- Mo₅W₄Al (P4/mmm, #123): EAM (force field) lowest optical phonon at the zone centre (negative if imaginary) 53.63 cm⁻¹
- PtSc₆Se₂ (P6̄2m, #189): DFT-PBEsol lowest optical phonon at the zone centre (negative if imaginary) 60.82 cm⁻¹
- BiSbOS₂ (P4/nmm, #129): BEEF-vdW lowest optical phonon at the zone centre (negative if imaginary) -167.0 cm⁻¹
- Na2CdSnCl6 (R3): PET-OMat-S (machine-learned potential) lowest optical phonon at the zone centre (negative if imaginary) 67.06 cm⁻¹
- Sn₄AuPt₃Ba₂ (P4̄m2, #115): PET-OMat-S (machine-learned potential) lowest optical phonon at the zone centre (negative if imaginary) -35.06 cm⁻¹
- ZnGeN2 (R-3m): DFT-PBEsol lowest optical phonon at the zone centre (negative if imaginary) 65.75 cm⁻¹, reflectance at 589 nm 49.71 %, extinction coefficient at 589 nm 2.801, refractive index at 193 nm 1.512 [experiment: ZnGeN2 (alloy, P63mc): refractive index = 2.35 (film, at 632.8 nm, rutile prism coupling)]
- AgSnLaN (Cmcm, #63): SevenNet-l3i5 (machine-learned potential) lowest optical phonon at the zone centre (negative if imaginary) -310.8 cm⁻¹
- Zn₃La₂Si (Fmmm, #69): DFT-PBEsol lowest optical phonon at the zone centre (negative if imaginary) -41.34 cm⁻¹